First-principles data

Task: estimate the optB86b-vdW result for LiCa₃OsO₆ in R3̄c (remark: in its own antiferromagnetic order).
Answer: total magnetic moment per atom 0.00 Bohr magnetons per atom

Task: estimate the HSE06+D3 result for Li₂WO₄-I.
Answer: calculated E_gap 6.88 eV
Experiment gives it an optical gap of 4.1 eV (direct-transition Tauc fit, Kubelka-Munk Tauc plot).

Q: What does G0W0@r2SCAN, plus r2SCAN's shift by spin-orbit coupling give for La₂O₂Te in I4/mmm (at the r2SCAN geometry)?
A: The calculated E_gap is 3.18 eV.

Q: What does DFT (PBE) give for Hf₃Si₂ in P4/mbm?
A: The volume is 18.1 A^3/atom.

Task: estimate the r2SCAN meta-GGA result for orthorhombic LaGaO3 in Pnma (on the r2SCAN+rVV10 structure) (remark: of the electrons alone, at long wavelengths).
Answer: index of refraction (n) 2.15 and refractive index anisotropy (Δn) 0.0377

Q: What does DFT (PBEsol) give for Cu₄O₃ in I4₁/amd (remark: in its own antiferromagnetic order)?
A: The total magnetic moment per atom is 0.00 Bohr magnetons per atom.

Task: estimate the PBE+D3 result for CuAl2-type Zr₂Ni.
Answer: C33 174 GPa, C44 28.4 GPa and C66 10.2 GPa
When Zr2Ni (I4/mcm) is measured, the C33 is 144.8 GPa (single crystal, 293 K), the C44 is 24 GPa (CuAl2 (C16) type) and the C66 is 9.66 GPa (single crystal, 293 K).

Task: estimate the r2SCANh result for forsterite (Mg2SiO4) in Pnma.
Answer: bulk modulus B 135 GPa
Experimentally, it has a bulk modulus of 127.3 GPa (298 K, isothermal).

Task: estimate the HSE06 hybrid DFT result for BaHgS₂ in Pmc2₁.
Answer: volume 28.3 A^3/atom
Experimentally, it has a volume of 27.86 Å³/atom (296 K, diffraction).

Q: What does r2SCAN+rVV10 give for ZrSnS₃ in Pnma?
A: The maximum Gamma-point phonon wavenumber with the LO-TO correction is 339 1/cm.

Task: estimate the r2SCAN0 result for Na₂In₂SiS₆ in Cc (at the r2SCAN geometry).
Answer: calculated E_gap 4.43 eV
Measurements on it find a band gap of 3.27 eV (monoclinic).

Task: estimate the r2SCAN+D3 result for matlockite-type PbBrF.
Answer: bulk modulus B 46 GPa

Q: What does B3LYP give for wurtzite MgTe?
A: The heat of formation is -1.20 eV per atom.
In the lab, it shows a formation enthalpy of -209.2 kJ/mol, or -1.084 eV/atom (wurtzite, 298 K).

Q: What does r2SCANh give for Mg2GeSe4 in Pnma?
A: The heat of formation is -1.02 eV per atom.

Task: estimate the r2SCAN meta-GGA result for spinel Co₃O₄.
Answer: G (polycrystalline average) 89.5 GPa, tensile modulus (isotropic) 238 GPa, Poisson's ratio (polycrystalline average) 0.328, C11 318 GPa, C12 186 GPa and C13 186 GPa
As measured, it has a shear modulus of 83.7 GPa (polycrystal, 295 K, resonant ultrasound spectroscopy), a Young's modulus of 219 GPa (polycrystal, 295 K, resonant ultrasound spectroscopy) and a Poisson's ratio of 0.308 (polycrystal, 295 K, resonant ultrasound spectroscopy).

Q: What does DFT (PBEsol) give for cubic perovskite SrGeO₃?
A: The volume is 11.0 A^3/atom.
In experiments on SrGeO3 (C2/c), the volume is 15.91 Å³/atom (293 K, diffraction).

Task: estimate the MS2 result for TbInO₃ in P6₃cm (remark: 4f levels left out).
Answer: calculated E_gap 2.19 eV

Q: What does G0W0@PBE give for orthorhombic LaInO3 in Pnma (on the r2SCAN structure)?
A: The calculated minimum vertical gap between the valence and conduction bands is 4.36 eV.

Task: estimate the optB88-vdW result for B19 TiPt in Pmma.
Answer: volume 15.6 A^3/atom
When TiPt (Pm-3m) is measured, the volume is 16.26 Å³/atom (diffraction).

Q: What does RPBE give for corundum-type Mg₄Nb₂O₉?
A: The heat of formation is -2.57 eV per atom.
In experiments on it, the formation enthalpy is -4424 kJ/mol (powder, DSC heat of reaction of MgO with Nb2O5).

Task: estimate the DFT (PBE) result for Ti2SnC MAX phase in P63/mmc.
Answer: bulk modulus B 135 GPa
When it is measured, the bulk modulus is 152 GPa (211 MAX phase, hexagonal, powder, 300 K, high-pressure synchrotron XRD in DAC).

Q: What does PBE0 give for Co₃Al₂Si₃O₁₂ in Ia3̄d?
A: The C33 is 308 GPa, the C44 is 88.1 GPa and the C66 is 88.1 GPa.

Task: estimate the B3LYP result for chalcopyrite AgInS₂.
Answer: calculated E_gap 1.69 eV
Experiment gives it a band gap of 1.9 eV (chalcopyrite, 298 K, low-temperature form).

Task: estimate the GLLB-SC result for SrCrO₄ in P2₁/c (at the r2SCAN geometry).
Answer: calculated minimum vertical gap between the valence and conduction bands 4.09 eV

Task: estimate the MS2 result for rock-salt NbC in Fm-3m.
Answer: G (polycrystalline average) 219 GPa, tensile modulus (isotropic) 534 GPa, Poisson's ratio (polycrystalline average) 0.220, C11 711 GPa, C12 121 GPa and C13 121 GPa
As measured, NbC (Fm-3m) has a shear modulus of 198 GPa (room-temperature experiment of Brown et al. 1966), a Young's modulus of 580 GPa, a Poisson's ratio of 0.22 (cubic, 293 K), a C11 of 620 GPa (rock salt, single crystal) and a C12 of 200 GPa (rock salt, single crystal).

Q: What does AM05 give for erbium aluminum garnet (Er₃Al₅O₁₂)?
A: The lattice parameter along the a axis is 11.939 Å.
In experiments on it, a = 11.971 Å (102 K, diffraction).

Q: What does revPBE give for chalcopyrite CuAlS₂ in I4̄2d?
A: The lattice parameter along the a axis is 5.379 Å and the lattice parameter c is 10.624 Å.
In experiments on CuAlS2 (I-42d), a = 5.323, c = 10.44 Å (chalcopyrite, 298 K).

Q: What does LAK give for NaCl-type CaTe?
A: The calculated minimum vertical gap between the valence and conduction bands is 3.23 eV.

Q: What does BEEF-vdW give for half-Heusler LuPtBi?
A: The longitudinal velocity of sound is 3.26 km s⁻¹, the transverse acoustic velocity is 1.71 km s⁻¹ and the Debye temp. is 194 K.
When LuPtBi (F-43m) is measured, the Debye temperature is 190 K (cubic half-Heusler, calorimetric, specific heat).

Task: estimate the vdW-DF2 result for Lu5Ge3 in P63/mcm.
Answer: lattice parameter along the a axis 8.440 Å and lattice parameter c 6.373 Å
In experiments on Lu5Ge3 (P63/mcm), a = 8.24, c = 6.17 Å (hexagonal).

Task: estimate the HSE06 hybrid DFT result for corundum-type Mg₄Ta₂O₉.
Answer: static εr 12.1
In the lab, Mg4Ta2O9 (P-3c1) shows a static permittivity of 11.5 (corundum-type, ceramic, at microwave frequencies).

Task: estimate the BLYP result for Cs₂CdSn₃Se₈ in P2₁2₁2₁ (remark: it relaxed far from the starting structure).
Answer: heat of formation -0.69 eV per atom